When unstrained PbO2 (β, P42/mnm) is measured, the optical gap is 1.7 eV. We ran hybrid DFT (HSE06) on rutile plumbic oxide ((100) plane strained biaxially by -1.2%) and found that its computed Eg is 0.59 eV.
Experiment gives Ga2O3 (alpha, corundum, R-3c) a static permittivity of 18.01 (film, along c, 300 K, infrared ellipsometry with LST relation). When corundum-type gallium sesquioxide ((10-10) plane strained biaxially by -3.6%) is calculated with DFT (r2SCAN), the static dielectric constant is 13.1.
When TiVCr4 (F-43m) is calculated with DFT (LDA), the formation energy from the elements is -0.04 eV per atom.
When NbRhNi2 (P4/mmm) is calculated with hybrid DFT (HSE06), the lowest q = 0 optical phonon frequency ν_opt (minus sign if imaginary) is 131.4 cm⁻¹.
Measurements on unstrained CuWO4 (P-1) find a highest zone-centre phonon of 905.9 cm⁻¹ (single crystal, Raman scattering). We ran DFT-PBEsol on monoclinic wolframite-type CuWO4 (P2/c) (+3% biaxial strain in the (010) plane, other dimensions held) (remark: not the ground state; without LO-TO splitting) and found that its highest phonon wavenumber at q = 0 (without LO–TO splitting) is 860 cm⁻¹.
We ran DFT (r2SCAN) on CaZn2P2 (P-3m1) (remark: without LO-TO splitting) and found that its highest phonon wavenumber at q = 0 (without LO–TO splitting) is 303 cm⁻¹.
We ran DFT-PBEsol on RbGeAs (P3m1) and found that its computed minimum direct band gap is 0.387 eV.
When In2AlAs3 (Cmc21) is calculated with DFT (r2SCAN), the mean atomic volume is 26.4 Å³ per atom.